DFT results

[DFT (PBEsol)] HfNiGe2Si2 in C2, monoclinic, at p = 5 GPa: V/N = 15 A^3/atom
[DFT (PBE)] LaIn3 in Pm-3m, cubic: mean density of states in a window of roughly ±0.2 eV centred on E_F = 0.525 states/eV per atom
[DFT-LDA] ZrPtS4 in P2/m, +3% uniaxial strain along [010], other dimensions held: CBM effective mass = 0.47 m0
[r2SCAN meta-GGA] gamma TiAl: second-order elastic constant C13 = 89.12 GPa, second-order elastic constant C33 = 184.0 GPa, second-order elastic constant C44 = 124.2 GPa, isotropic Poisson ratio (VRH) = 0.237, v_L (polycrystal) = 7.624 km s⁻¹, transverse elastic wave velocity in the polycrystal = 4.476 km s⁻¹; vs expt.: TiAl (γ, P4/mmm): Poisson's ratio = 0.238
[DFT (PBE)] LaFe3B in Imma, orthorhombic: maximum atom-resolved spin moment = 1.970 μB
[PBE0@PBE] ZrSnS2Se2 in P3m1: computed lowest direct band-gap energy E_dir = 2.815 eV
[PBE+D3(BJ)] AsPN2Br4 in Cm, monoclinic, with the lattice vectors of AsPN2Cl4: computed lowest direct band-gap energy E_dir = 2.130 eV
[DFT (PBEsol)] FeSb2 in Pnnm, orthorhombic, (010) biaxial strain, ε = -2.25%: V/N = 19 A^3/atom; vs expt.: unstrained FeSb2 (Pnnm): volume = 20.32 Å³/atom (diffraction)